{"formula": "InAl4NP4", "sg": "R3m, no. 160", "xc": "PET-OMat-S (machine-learned potential)", "lowest optical phonon at the zone centre (negative if imaginary) [cm⁻¹]": 48.16}
{"formula": "KLuS2", "sg": "R-3m, no. 166", "xc": "r2SCAN", "calculated smallest direct gap [eV]": 3.576}
{"formula": "Hf2ZrSe6", "sg": "R-3", "xc": "rev-vdW-DF2", "formation energy [eV/atom]": -1.35}
{"formula": "fcc Ag", "case": "biaxially strained by -1.5% in the (111) plane", "experiment": "unstrained Ag (Fm-3m): volume = 17.06 Å³/atom (diffraction)", "xc": "EAM (force field)", "volume [Å³/atom]": 16.8}
{"formula": "KMnCl3", "sg": "Pm-3m", "case": "at 4 GPa", "xc": "PBEsol", "volume [Å³/atom]": 21.8}
{"formula": "Mg2Fe3Ga", "sg": "R-3m, no. 166", "xc": "PET-OMat-S (machine-learned potential)", "volume [Å³/atom]": 14.7}
{"formula": "TaCo4Ga3", "sg": "I4/mmm, no. 139", "xc": "rSCAN", "net magnetic moment [μB/atom]": 0.33}
{"formula": "Ti2Hf2O7", "sg": "C2/m, no. 12", "xc": "LDA (VWN)", "density of states within about 0.4 eV of the Fermi level [states/eV per atom]": 0.503, "spin polarisation near the Fermi level [%]": 84.68, "largest spin moment on one atom [μB]": 0.802}
{"formula": "BaMg2La", "sg": "Fm-3m, no. 225", "xc": "LDA", "density of states within about 0.2 eV of the Fermi level [states/eV per atom]": 1.077, "mean Fermi velocity [10⁵ m/s]": 3.354}
{"formula": "W2Ti3C5", "sg": "R-3m, no. 166", "xc": "PBEsol", "volume [Å³/atom]": 10.0}
{"formula": "Fe2CoCuB4", "sg": "Imm2, no. 44", "case": "-2.4% [100] uniaxial strain, lateral dimensions fixed", "xc": "r2SCAN", "net magnetic moment [μB/atom]": 0.26}
{"formula": "NaAuSe", "sg": "Cmcm, no. 63", "xc": "HSE06", "calculated band gap [eV]": 2.72}
{"formula": "C3H9In", "sg": "P42/n", "xc": "rVV10", "lowest optical phonon at the zone centre (negative if imaginary) [cm⁻¹]": -100.0}
{"formula": "Rb2TaNbO6", "sg": "Imm2, no. 44", "case": "strained +3.38% in shear between [010] and [100]", "xc": "HSE06", "calculated band gap [eV]": 3.84}
{"formula": "Mn2IrCo3Ga2", "sg": "P-4m2, no. 115", "xc": "PBEsol", "formation energy [eV/atom]": -0.24}
{"formula": "Ca2Ag8BiSb", "sg": "P-4m2, no. 115", "case": "strained +2.25% in shear between [100] and [001]", "xc": "r2SCAN", "density of states within about 0.4 eV of the Fermi level [states/eV per atom]": 0.335, "energy relative to the unstrained cell [meV/atom]": 0.957, "shear stress [GPa]": 0.627}